DFT results

HfPdNiAl (P3̄m1) / PBEsol / power reflection coefficient at 589 nm: 40.06 % / real part of the complex refractive index at 589 nm: 3.073 / imaginary refractive index (589 nm): 1.979 / real part of the complex refractive index at 193 nm: 1.450 / imaginary refractive index (193 nm): 2.052
CV₂ (P3̄m1), under uniaxial strain of +2.4% in the [0001] direction / GFN1-xTB (tight binding) / cell volume per atom: 10.9 A^3/atom; vs lab value: unstrained CV2 (Pbcn): volume 10.99 Å³/atom (diffraction)
AuIn3P2Te2 (P-4m2) / LDA / ΔEf: -0.09 eV atom⁻¹
CdSc₂Zr (P4/mmm), ε_biax = +2.25% in the (001) plane, all other strains zero / HSE06 / computed E_gap: 0.00 eV
Ca₂GeO₄ (Ama2), with the lattice vectors of Sr₂GeO₄ / r2SCAN / nearest-neighbor distance averaged over all atoms: 1.947 Å
Ti₃Ni₃GeSi₂ (Imm2) / HSE06 / onset energy of strong light absorption (abs. coeff. 10/μm): 1.796 eV / power reflection coefficient at 589 nm: 55.98 % / real part of the complex refractive index at 589 nm: 5.770 / imaginary refractive index (589 nm): 2.570 / real part of the complex refractive index at 193 nm: 1.795 / imaginary refractive index (193 nm): 2.284
Ti₇Co (Pm3̄) / PBEsol / ΔEf: 0.02 eV atom⁻¹
Y₅O (R3̄m) / PBEsol / density of states within about 0.2 eV of the Fermi energy: 0.891 states/eV per atom / arithmetic mean of the Voigt and Reuss shear moduli: 30.38 GPa / Hill-averaged Young's modulus: 77.12 GPa / c11: 115.5 GPa / c12: 32.04 GPa / c13: 22.74 GPa
C₁₀H₁₁NTe (P1̄), P = 1 GPa / LDA / hole conductivity effective mass (directional harmonic mean): 2.411 m_e
layered LiNbO₂, ε = -3.6% along [112̄0], all other strain components zero / PBEsol / electron effective mass: 1.33 m_e
MgPdGa (I4mm) / HSE06 / density of states within about 0.2 eV of the Fermi energy: 0.233 states/eV per atom / average Fermi velocity: 10.41 10⁵ m/s
MnPdPt₂Ni₂ (P2/m), with the lattice vectors of MnFePt₂Ni₂ / PBEsol+DMFT / maximum long-time d-shell magnetic moment in the paramagnetic phase: 3.692 μ_B / maximum equal-time d-shell moment: 3.823 μ_B
RuGe (C2/m), ε = +2% along [001], all other strain components zero / optPBE-vdW / density of states within about 0.2 eV of the Fermi energy: 0.747 states/eV per atom
C₈H₁₂N₄ (P1̄), under uniaxial strain of -1.2% in the [001] direction / vdW-DF-cx / computed direct gap Eg,dir: 3.037 eV
Ni3Fe (Pmmm) / r²SCAN-L / ΔEf: -0.05 eV atom⁻¹
InAl₃As₂P₂ (P3m1), under uniaxial strain of -1.5% in the [112̄0] direction / OFR2 / hole conductivity effective mass (directional harmonic mean): 0.341 m_e / energy difference ΔE with respect to the unstrained lattice: 1.854 meV atom⁻¹ / longitudinal stress in uniaxial tension (+) or compression (−): -1.666 GPa
Cd₃S₂Se (P6₃mc) / LDA (remark: doubtful: it includes the strain energy of another functional's geometry) / ΔEf: -0.61 eV atom⁻¹
Mg₂HfAu₂Ga₂ (R3̄m) / vdW-DF-cx / density of states within about 0.2 eV of the Fermi energy: 0.380 states/eV per atom
RhIn₃ (Pnma) / r2SCAN / cell volume per atom: 20.8 A^3/atom
C40 VSi₂ (P6₂22), biaxially strained by -0.5% in the (112̄0) plane / SCAN / computed E_gap: 0.00 eV; vs lab value: unstrained VSi2 (P6222): band gap 0 eV (a metal, no gap)
SrTiIrGa (F-43m) / r2SCAN / hole conductivity effective mass (directional harmonic mean): 0.486 m_e
Ta2Ni3PdAu2 (Ibam), Ibam order with 50% unlike pairs / LDA (remark: doubtful: it includes the strain energy of another functional's geometry) / energy relative to the ordered C222 structure: -7.497 meV atom⁻¹
YAgCuSn (F4̄3m) / PBEsol (remark: without LO-TO splitting) / maximum zone-center phonon frequency (no LO-TO splitting): 169 cm^-1
Ga₄TiO₈ (C2/m) / PBEsol / hole conductivity effective mass (directional harmonic mean): 3.087 m_e